C4H10Cl4O2W (Cc): theory against experiment

Volume. Experiment gives 12.77 Å³/atom (100 K, diffraction). Calculations give 12.34 Å³/atom with r²SCAN+rVV10.